Computed values

According to ωB97M-V//ωB97X-D3(BJ), the gas-phase dissociative electron attachment e⁻ + AsHMe → AsMe⁻ + H (remark: not checked against measurements) has a 0 K thermochemical limit for the reaction of 2.17 eV. According to a collision-limit estimate on ωB97M-V//PBE0-D3(BJ), the gas-phase reaction TaF4Br → TaF3Br + F (remark: not checked against measurements) has a log10 of the upper limit to the high-pressure-limit rate constant (s⁻¹) at 200 °C of -43.9, a log10 of the upper limit to the high-pressure-limit rate constant (s⁻¹) at 300 °C of -33.1 and a log10 of the upper limit to the high-pressure-limit rate constant (s⁻¹) at 400 °C of -25.5. At the rev-vdW-DF2 in Quantum ESPRESSO on VASP's geometries level, an antiparallel bilayer of MoSe2 on WSe2 midway between AbA BaB and AbA CbC stacking (sites lettered from the bottom, anions in capitals, strained to a common lattice) (remark: not checked against measurements; sensitive to the choice of valence shells) shows an E − E(AbA BaB) of 22.07 meV per unit cell. According to optB88-vdW//rev-vdW-DF2, CH$_3$NCH* → CH$_3$NC* + H* on the Mo/N-terminated β-Mo$_2$N(001) surface (remark: not checked against measurements) has a reaction energy at infinite separation of the adsorbed species of 0.11 eV. At the ωB97M-V/SMD//B3LYP-D4 level, the intermediate in the aqueous cleavage of the Si-N bond of Si(OH)2-NH in the ring Si(OH)2NH(SiH2NH)2 (a cluster model of silicon nitride) by OH⁻ (3 further explicit waters, etchant at 1 mol/L, associative path; at this point: adduct) shows a Si-N Wiberg bond order (bond to the leaving group) of 0.71, an intrinsic atomic orbital (IAO) charge on the Si center of 1.76 e and a leaving-nitrogen IAO charge of -1.19 e. According to r2SCAN+rVV10, a loss peak (mostly the Si-H stretch of SiH bonded to three Si) in the infrared difference spectrum (after less before, reacting groups only, field normal to the surface, 20 cm-1 line width) of the step Si-H* + HfCl4 → Si-HfCl3* + HCl on fully H-covered Si(110) surface (one terminal H per first-layer Si) (in-plane cell area of 1.3 nm²) (remark: the product may have lower forms) has a vibrational frequency in the harmonic approximation of 2145 cm-1. At the ωB97M-V//ωB97X-D3(BJ) level, the Ni⁻ + N$_2$ channel in DEA to Ni(N$_2$) in the gas phase (remark: not checked against measurements; unsure, as CCSD(T) disagrees) shows a 0 K thermochemical limit for the reaction of -0.83 eV. According to HSE06 hybrid DFT, wurtzite AlN with Be on 6.25% of the cation sites and compensating vacancies on 2.08% of the N sites (zero external stress, random alloy modelled by one Al$_{45}$Be$_3$N$_{47}$ SQS) has an ε$_⊥$(0) relative to c at fixed strain of 7.91 and a static dielectric constant along c at fixed strain of 9.27. According to r2SCAN meta-GGA, a Zn atom (bonded to 4 O; 3.49 Å from the defect) at an O vacancy holding one H (charge +1; as H on metal; the missing O was bonded to 1 In and 3 Zn; nearest metals Zn at 1.9 Å, In at 2.1 Å, Zn at 2.3 Å, Zn at 2.8 Å and Zn at 3.2 Å) in amorphous In-Zn oxide (In:Zn = 1:3) (remark: not checked against measurements; a learned potential made the glass; without the cell's charged background, about 0.2 eV higher per unit of positive charge; with the core hole its sign may differ) has an initial-state chemical shift of the Zn 1s binding energy from its mean in the defect-free film of 0.31 eV and a change in the atom's initial-state Zn 1s binding energy on introducing the defect of 0.06 eV. According to r2SCAN on r2SCAN+rVV10 geometries, an S atom (in C2H5S, which has no bond to the surface; bonded to C) of the adsorbed product of the step OH* + EtSH → SEt* + H2O on hydroxylated MgO(111), with 13.1 bridging OH per nm² (coverage 1.09 per nm²) (remark: the product may have lower forms) has a Bader effective charge of sulfur in the ground state of -0.76 e, a final-state Bader charge of S, including the core-hole charge of -0.40 e and a number of electrons gained by the adsorbate on core-hole formation from Bader analysis, which overestimates the charge transfer of 0.19. According to rev-vdW-DF2, N(CH$_3$)$_2$* → CH$_3$NCH$_2$* + H* on W(110) (remark: this method missed its lab check) has a forward activation barrier from the adsorbed reactant of 0.49 eV. At the RPBE level, the exchange of a solute Hf atom with a neighboring Ag vacancy in cubic Ag [Fm$\bar{3}$m] (2.9 Å hop along (0, 0.5, 0.5) in fractional coordinates) (remark: not checked against measurements) shows a saddle-point energy relative to the initial state of 0.66 eV. According to r2SCAN on r2SCAN+rVV10 geometries, a free-standing β-Ga$_2$O$_3$ (100) slab (C2/m phase) with 6 cation layers (indexed on a 12.2 × 3.0 × 5.8 Å cell, 2×1 cell, with 1 × (O replaced by 2 F) on each face per 35 Å² cell) (remark: not checked against measurements) has a surface energy (mean of both faces, relative to the crystal and free HF and H2O at 0 K) of 0.44 J/m², an energy relative to the bulk β (C2/m) phase and free HF and H2O at 0 K of 80.3 meV per cation, an E(products) − E(reactants) per O replaced by 2 F when the clean slab reacts with HF and liberates H$_2$O of -0.523 eV and a magnitude of the vacuum-level step across the film of 0.00 eV. According to r2SCAN+rVV10//rev-vdW-DF2, MoF$_6$ on Mo(110) with 10.7 preadsorbed H atoms per nm² (in-plane cell area 1.12 nm²) (remark: the same calculation in rev-vdW-DF2 missed its lab check on clean surfaces; a bond is so stretched that an adsorbate may be little more than its pieces; an adsorbed state may be short-lived; a ligand has nearly left the adsorbed molecule) has a ΔE$_{ads}$ (negative for stable adsorption) of -2.74 eV. At the DFT (PBEsol) level, a substitutional germanium impurity at the silicon site in tetragonal MoSi$_2$ (remark: not checked against measurements) shows a formation energy relative to the unstrained crystal at -1.5% hydrostatic volume strain of 48 meV, a formation energy relative to the unstrained crystal at +1.5% hydrostatic volume strain of -46 meV, a formation energy relative to the unstrained crystal at -2% biaxial strain in the (001) plane of 96 meV, a formation energy relative to the unstrained crystal at +2% biaxial strain in the (001) plane of -86 meV, a strain-induced shift in formation energy, uniaxial stress along [100], ε = -1% of 17 meV and a strain-induced shift in formation energy, uniaxial stress along [100], ε = +1% of -16 meV. According to r2SCAN+rVV10, one Mg atom on free-standing monolayer 1T-ZrS2 with one S vacancy in the upper face (at the transition state for passing through) (remark: the spin state depends on the k-mesh) has a Hirshfeld magnetic moment of Mg of 0.13 μB and a total magnetic moment of 2 μB. At the r2SCAN+rVV10 level, the initially bare (10$\bar{1}$0) surface of AlN after replacing 2.2 N per nm² with 3 Cl each (surface area of 0.93 nm² per cell) shows a shift of the vacuum level from the unmodified surface, relative to the potential deep in the slab of 1.76 eV. At the rev-vdW-DF2 level, B2 CuZn (remark: has imaginary modes) shows a volume per atom of 12.8 A^3/atom. When CuZn (Pm-3m) is measured, the volume is 12.77 Å³/atom (diffraction). At the ωB97M-V//ωB97X-D3(BJ) level, the gas-phase dissociative electron attachment e⁻ + Co(NMe2) → Co⁻ + NMe2 (remark: not checked against measurements; a ground state's spin is unsure; spin-contaminated) shows a 0 K thermochemical limit for the reaction of 1.42 eV. At the r2SCAN ΔSCF on r2SCAN+rVV10 geometries level, an F atom (bonded to Hf of the surface; accepting an H bond from O) of reacted F2 (split into 2 × F (on Hf)) on amorphous HfO2 with 6.7 OH per nm² (coverage 0.84 per nm²) (remark: not checked against measurements; one small patch, and a learned potential made the glass; other products may be lower) shows a F 1s binding energy minus that of F bonded to F in gaseous F$_2$ of -7.49 eV, an initial-state term of ΔE$_B$(F 1s) relative to F bonded to F in gaseous F$_2$ of -4.79 eV and a final-state contribution to the F 1s core-level shift relative to F bonded to F in gas-phase F$_2$ of -2.70 eV. At the a collision-limit estimate on ωB97M(2)//PBE0-D3(BJ) level, the gas-phase reaction Ge(NMe2)4 → Ge(NMe2)3 + NMe2 (remark: not checked against measurements) shows a log10 of the upper limit to the high-pressure-limit rate constant (s⁻¹) at 200 °C of -13.6, a log10 of the upper limit to the high-pressure-limit rate constant (s⁻¹) at 300 °C of -7.6 and a log10 of the upper limit to the high-pressure-limit rate constant (s⁻¹) at 400 °C of -3.4. At the HSE06 hybrid DFT level, a substitutional manganese impurity at the gallium site in monoclinic GaInO$_4$Zn [P2/m] (Ga and Zn ordered in rows, charge +1, spin 3/2, about Cs symmetry, nucleus: In with 6 O at 2.13 to 2.26 Å, 3.62 Å from the atom with the most spin, mean of 2 alike) shows a ∫(ρ↑ − ρ↓) dV over the atom's Voronoi cell of 0.003 electrons, an integrated s spin density inside the atomic PAW sphere of 0.001 electrons and an atomic p spin population ρ$_p$ (PAW sphere) of 0.002 electrons. According to rev-vdW-DF2, individual Ag atom on a free-standing 1H-TaS$_2$ monolayer in which O occupies one S site of the upper S plane (landing site when arriving from above) has an atoms-in-molecules (AIM) charge on Ag of 0.53 e, a Hirshfeld magnetic moment of Ag of 0.00 μB, a total magnetic moment of 0 μB, a nearest-neighbor Ag–S distance of 2.52 Å and a nearest-neighbor Ag–Ta distance of 3.08 Å. At the rev-vdW-DF2 level, Al(C2H5)Cp adsorbed on Al-terminated θ-CuAl2(001) (remark: a bond is so stretched that an adsorbate may be little more than its pieces) shows a work function change upon adsorption at one adsorbate per 1.46 nm² of -0.14 eV and a harmonic ν$_{max}$ of the adsorbate of 3089 cm-1. According to r2SCAN+rVV10, SiCl$_4$ on an a-Si$_3$N$_4$ slab with 4.3 NH$_2$ and 4.3 NH per nm² (associative (non-dissociative) adsorption at 0.86 nm⁻²) (remark: one small patch, and a learned potential made the glass; the surface is metastable, as it has a lower form; a bond of the surface opens) has a shortest bond length between an Si atom of the adsorbate and an N atom of the surface of 1.72 Å, a shortest N-H···Cl hydrogen bond length, from surface H to acceptor Cl of 2.38 Å and a largest change in d(Si–Cl) from the free to the adsorbed molecule of 0.350 Å. At the r2SCAN meta-GGA level, interstitial N$_2$ in a-In$_2$O$_3$ (q = 0, uncoordinated N$_2$ molecule, no metal bonded to either N) (remark: a learned potential made the glass) shows a N–N bond length of 1.093 Å, a highest harmonic vibrational frequency of the defect atoms (host fixed) of 2387 cm-1 and a mean Bader charge on those nitrogen atoms of -0.05 e. At the HSE06 (relaxed in HSE06) level, N on O's site in amorphous In-Zn oxide (In:Zn = 2:1) (at an O site originally bonded to Zn at 1.87 Å, In at 2.04 Å, Zn at 2.05 Å) (remark: a learned potential made the glass; not checked against measurements, and a related check on crystals missed; one site in one model) shows an O-vacancy filling reaction energy vs. ½N$_2$ (q$_{empty}$ = 0, q$_{filled}$ = -1, E$_F$ at CBM, favorable below zero) of 1.86 eV and an O-vacancy filling reaction energy vs. ½N$_2$ (q$_{empty}$ = +2, q$_{filled}$ = -1, E$_F$ at CBM, favorable below zero) of 0.96 eV. According to r2SCAN+rVV10, Nb_4 adsorbed on a 2D h-BN monolayer (lowest-energy non-flat-lying structure) has a minimum Nb–Nb distance within the cluster of 2.33 Å, a shortest adsorbate–N(surface) distance of 2.33 Å, a total Bader charge of the cluster of 0.97 e, a m$_s$ of the cluster (Hirshfeld, net) of 0.0 μB and a cluster–support adhesion energy, E$_{adh}$ (gas-phase cluster fixed in the adsorbed geometry as reference, positive for binding) of 2.15 eV. According to scalar-relativistic CCSD(T), an isolated neutral Ne–In atom pair (lowest-energy state found, with respect to the isolated atoms) (remark: not checked against measurements) has an energy relative to the separated atoms at R = 0.2 Å of 9003.2 eV, an energy relative to the separated atoms at R = 0.25 Å of 5537.8 eV, an energy relative to the separated atoms at R = 0.3 Å of 3639.2 eV, an energy relative to the separated atoms at R = 0.35 Å of 2533.6 eV, an energy relative to the separated atoms at R = 0.4 Å of 1825.7 eV and an energy relative to the separated atoms at R = 0.45 Å of 1327.0 eV. At the HSE06 on r2SCAN geometries level, a Ga atom (bonded to 4 O at 1.79 to 1.87 Å) in amorphous mixed oxide of indium, gallium and zinc in the atomic proportions 1:3:2 (undefected host, quenched structure no. 2) (remark: such values missed their lab check; a learned potential made the glass) shows a NQCC C_Q for Ga-71 of 15.8 MHz. At the r2SCAN+rVV10 level, the reaction O-H* + Hf(NMe2)4 → O-Hf(NMe2)3* + HNMe2 (Hf(NMe2)4 = tetrakis(dimethylamido)hafnium) at a full inhibitor layer of aniline (bound by aniline + OH* → C6H6N* + H2O; 4.5 per nm²) on amorphous Al$_2$O$_3$ with 7.2 OH/nm² (A = 1.11 nm² per cell) (remark: not checked against measurements; from a constrained structure, not a true saddle; one patch of a glass that a learned potential made; the slab has a lower form) shows a TS energy relative to separated reactants of 9.33 eV and an energy barrier with respect to the adsorbed state of 10.04 eV. At the B2GP-PLYP-D3(BJ)//ωB97X-D3(BJ) level, the gas-phase ion-pair formation e⁻ + Mg(NEtMe)(OH) → Mg(NEtMe)⁺ (rearranged) + OH⁻ + e⁻ (remark: not checked against measurements) shows a 0 K thermochemical limit for the reaction of 9.57 eV.